Calculated properties

When V (Im-3m) is measured, a = 3.02 Å (cubic) and the density is 6.1 g/cm³ (bcc). GGA-PBE predicts that cubic V (#229) has a lattice parameter a of 2.997 Å, a ρ of 6.284 g/cm³, a mean NN distance of 2.596 Å and a separation of the closest pair of atoms of 2.596 Å.

GGA-PBEsol gives a selenium atom occupying an antimony lattice site in tetragonal GaSb (#119) (under +3% of biaxial strain in the (001) plane, 1 in 16) a lattice parameter a of 4.452 Å, a c of 5.926 Å, an average of the 4 shortest interatomic distances from the doping site of 2.639 Å and a change in average atomic volume of -0.268 %.

GGA-PBE gives Si substituting for Al in CdInAlO4 (R3m) (1 in 4) a lattice parameter a of 3.350 Å, a c of 27.30 Å, an average of the 5 shortest interatomic distances from the doping site of 1.782 Å and a change in average atomic volume of 0.049 %.

GGA-PBE gives cubic LiCa2Mg (#225) a lattice parameter a of 7.953 Å.

LDA predicts that orthorhombic NbMoAs2 (#44) has a lattice parameter a of 3.328 Å, a b of 6.723 Å, a c of 5.764 Å, a ρ of 8.722 g/cm³, a mean NN distance of 2.544 Å and a separation of the closest pair of atoms of 2.543 Å.

GGA-PBEsol gives a tin atom occupying an antimony lattice site (site 3 of 3) in rhombohedral Ga2Al2AsSb3 (#160) (8.33% Sn) a lattice parameter a of 4.261 Å, a c of 41.98 Å, an average of the 4 shortest interatomic distances from the doping site of 2.621 Å and a change in average atomic volume of 0.029 %.

Experimentally, IrAs2 (P21/c) has a = 6.055, b = 6.072, c = 6.159 Å (powder, on the paper's own axes) and a density of 10.86 g/cm³ (300 K). r²SCAN predicts that iridarsenite (IrAs2) has a lattice parameter a of 6.093 Å, a b of 6.099 Å, a c of 6.193 Å, a ρ of 10.71 g/cm³, a mean NN distance of 2.444 Å and a lattice angle β of the conventional cell of 112.9 deg.

In the lab, ZrZn2 (Fd-3m) shows a = 7.394 Å (MgCu2 type (C15)). r²SCAN gives cubic Laves phase ZrZn2 a lattice parameter a of 7.342 Å.

GGA-PBEsol predicts that an oxygen atom occupying a nitrogen lattice site (next to 3 Ga and 3 Sc) in trigonal ScInGaN3 (#156) (3.7% O) has a lattice parameter a of 3.163 Å, a c of 7.676 Å, an average of the 6 shortest interatomic distances from the doping site of 2.273 Å and a change in average atomic volume of 0.469 %.

GGA-PBE gives orthorhombic HfZr3O8 (#71) a lattice parameter a of 6.512 Å, a b of 6.914 Å and a c of 6.922 Å.

As measured, Mg (P63/mmc) has a density of 1.74 g/cm³ (cast). GGA-PBE gives cubic Mg (#225) a lattice parameter a of 4.517 Å, a ρ of 1.752 g/cm³, a mean NN distance of 3.194 Å and a separation of the closest pair of atoms of 3.194 Å.

r2SCAN+rVV10 predicts that a chromium atom occupying a molybdenum lattice site in trigonal WMoSe3Te (#156) (1 in 4) has a lattice parameter a of 3.356 Å, a c of 13.36 Å, an average of the 6 shortest interatomic distances from the doping site of 2.468 Å and a change in average atomic volume of -0.821 %.

PBE+D3(BJ) gives monoclinic PdTa2N3Br3 (#8) a lattice parameter a of 12.25 Å, a b of 3.220 Å and a c of 8.904 Å.

GGA-PBE predicts that a 2D sheet of Zn2PI has a lattice parameter a of 4.089 Å and a thickness excluding van der Waals radii of 3.854 Å.

GGA-PBEsol predicts that a tellurium atom occupying a chlorine lattice site in a sheet of Ge4P2BrCl (1 in 4) has a lattice parameter a of 3.702 Å, a b of 4.414 Å, a thickness excluding van der Waals radii of 8.534 Å, an average of the 2 shortest interatomic distances from the doping site of 2.684 Å and a change in the in-plane area per atom of -0.503 %.

PBE+D3(BJ) gives a chlorine atom occupying a sulfur lattice site (site 3 of 5) in trigonal Sn3S5Se (#156) (5% Cl) a lattice parameter a of 3.707 Å, a c of 17.59 Å, an average of the 3 shortest interatomic distances from the doping site of 2.762 Å and a change in average atomic volume of 1.053 %.